First-principles data

We ran DFT (PBEsol) on HfMoC (P3m1, #156) (remark: without LO-TO splitting) and found that its highest-frequency Γ mode without LO–TO splitting is 632 cm⁻¹.

When Ga2AlSbAs2 (I-4m2, #119) is calculated with DFT (PBEsol) (remark: without LO-TO splitting), the highest-frequency Γ mode without LO–TO splitting is 354 cm⁻¹.

When NaRhO2 (R-3m, #166) is calculated with DFT (PBEsol) (remark: without LO-TO splitting), the highest-frequency Γ mode without LO–TO splitting is 570 cm⁻¹.

When TiMo2 (P-3m1, #164) is calculated with MACE-MPA-0 (machine-learned potential) (remark: without LO-TO splitting), the highest-frequency Γ mode without LO–TO splitting is 235 cm⁻¹.

We ran DFT (PBE) on rock-salt ScSb (Fm-3m) (+1% biaxial strain in the (110) plane) (remark: without LO-TO splitting) and found that its highest-frequency Γ mode without LO–TO splitting is 208 cm⁻¹.

When RhCuAl2 (P3m1, #156) is calculated with r2SCAN meta-GGA (remark: without LO-TO splitting), the highest-frequency Γ mode without LO–TO splitting is 377 cm⁻¹.

We ran PET-OMAD-S (machine-learned potential) on alpha-elemental tin (-1% equibiaxial strain in (001)) (remark: without LO-TO splitting) and found that its highest-frequency Γ mode without LO–TO splitting is 186 cm⁻¹. In experiments on Sn (alpha (diamond cubic), Fd-3m), the highest zone-centre phonon is 196.7 cm⁻¹ (film, 300 K, Raman mapping).

When rock salt indium(II) telluride is calculated with DFT (PBEsol) (remark: without LO-TO splitting), the highest-frequency Γ mode without LO–TO splitting is 90 cm⁻¹.

When CuAu-ordered GaAlAs2 (P-4m2) is calculated with PBE+D3 (remark: without LO-TO splitting), the highest-frequency Γ mode without LO–TO splitting is 365 cm⁻¹.

We ran DFT (PBEsol) on CsLaS2 (R-3m, #166) (remark: without LO-TO splitting) and found that its highest-frequency Γ mode without LO–TO splitting is 239 cm⁻¹.

We ran DFT (PBEsol) on W3Nb (Pm-3m, #221) (remark: without LO-TO splitting) and found that its highest-frequency Γ mode without LO–TO splitting is 227 cm⁻¹.

We ran DFT-LDA on NaAs3 (R-3m, #166) (remark: without LO-TO splitting) and found that its highest-frequency Γ mode without LO–TO splitting is 333 cm⁻¹.

When Ti2CuAl (P4/mmm, #123) is calculated with PET-OMAD-S (machine-learned potential) (remark: without LO-TO splitting), the highest-frequency Γ mode without LO–TO splitting is 310 cm⁻¹.

We ran DFT (PBEsol) on caesium hexachlorogermanate (Fm-3m, #225) (remark: without LO-TO splitting) and found that its highest-frequency Γ mode without LO–TO splitting is 295 cm⁻¹.

When rock salt barium monosulfide (Fm-3m, #225) (+1.5% equibiaxial strain in (111)) is calculated with DFT (PBEsol) (remark: without LO-TO splitting), the highest-frequency Γ mode without LO–TO splitting is 142 cm⁻¹. Experiment gives unstrained BaS (Fm-3m) a highest zone-centre phonon of 150 cm⁻¹ (infrared reflection TO mode).

We ran DFT (PBE) on TiAgIr2 (P4/mmm, #123) (at the lattice parameters of TiAgAl2) (remark: without LO-TO splitting) and found that its highest-frequency Γ mode without LO–TO splitting is 182 cm⁻¹.